First-principles data

Compound  Space group  System  Method  Theoretical band gap [eV]  experimental value
Sc3Ru2Co  -  (110)-oriented film, about 9 Å thick ({110} on the underlying cubic axes), with Rh for the outermost Co  HSE06  0.00  -
monoclinic CuSe2Cl  P2_1/c, No. 14  nanosheet, 2 layers  HISS+SOC  1.93  bulk CuSe2Cl (P21/c): band gap = 1.45 eV
trigonal Hf3NbAl2  P-3m1, No. 164  (11-20)-oriented surface, 9.5 Å film  r²SCAN+D3(BJ)  0.00  -
Pd5Sn  -  (110)-oriented film, about 9 Å thick ({111} on the underlying cubic axes), with Cu for the outermost Pd  HSE06  0.00  -